According to rVV10, C30H20 in P-1 (remark: doubtful) has a hole effective mass (harmonic mean over directions) of 7.591 m₀.
At the DFT (PBEsol) level, Au3AsS3Te in R3m (lattice parameters set to Ag3AsS3Te values) shows a mean NN distance of 2.396 Å and a ⟨dNN⟩ (Au site, 4-fold coordination) of 2.662 Å.
When unstrained Cu2ZnSiS4 (orthorhombic wurtz-stannite, Pmn21) is measured, the optical gap is 3.25 eV (optical band edge). At the DFT (LDA) level, wurtzite-stannite CZSiS (+3% [010] uniaxial strain) shows a calculated VBM–CBM gap of 1.6 eV.
According to SevenNet-l3i5 (machine-learned potential), Ti4NbMoNi2 in P4/mmm has a K0 of 154 GPa.
At the DFT (r2SCAN) level, CdHgZn6Te8 (cadmium mercury zinc telluride) in Cm (-3% [010] uniaxial strain) shows a cell volume per atom of 30 A^3/atom.
According to r2SCAN+D3(BJ), Nb5Te2 (niobium telluride) in I4/mmm has a cell volume per atom of 21 A^3/atom.
According to WC, In5GaP2As4 in P4mm (remark: doubtful: it includes the strain energy of another functional's geometry) has a ΔHf of 0.0 eV atom⁻¹.
According to DFT (r2SCAN), a 2D form of vanadium tribromide (lattice parameters set to VCl3 values) has a mean NN distance of 2.508 Å, a geometric thickness (center to center of the outermost atoms) of 3.016 Å and a ⟨dNN⟩ (Br site, 2-fold coordination) of 2.508 Å.
According to DFT (PBEsol), Pd3CuSn2Sb6 (palladium copper tin antimonide) in R-3 has a ΔHf of -0.2 eV atom⁻¹.
According to PBEsol+D3, Cs2Rb2HgSb2 in R-3m (-1% biaxial strain in the (0001) plane) has a me* of 0.27 m₀.
Experimentally, HgS (P3221) has a band gap of 2.27 eV (roughly, an optical gap, at an unstated temperature). At the AK13 level, HgS in R3m shows a calculated min. direct gap of 0.586 eV.
At the DFT (r2SCAN) level, Nb3CoNi2Si3 (niobium cobalt nickel silicide) in P3m1 shows a ρ of 6.654 g/cm³, a mean NN distance of 2.370 Å, a lattice parameter a of 3.818 Å, a cell parameter along the c axis of 10.66 Å and a ⟨dNN⟩ (Nb site, 10-fold coordination) of 2.784 Å.
At the r2SCAN+rVV10 level, GeInSbTe4 in Cm shows a cell volume per atom of 31 A^3/atom.
At the hybrid DFT (HSE06) level, Ni2PtAl5 in Imm2 shows a calculated VBM–CBM gap of 0.0 eV.
According to rVV10, C10H10Cl2CdN6O2 in P-1 (biaxially strained by -1.2% in the (001) plane) has a cell volume per atom of 11 A^3/atom.
At the DFT (PBEsol) level, Mo2AuSe4 (molybdenum gold selenide) in Fd-3m (remark: not the ground state) shows a cell volume per atom of 22 A^3/atom.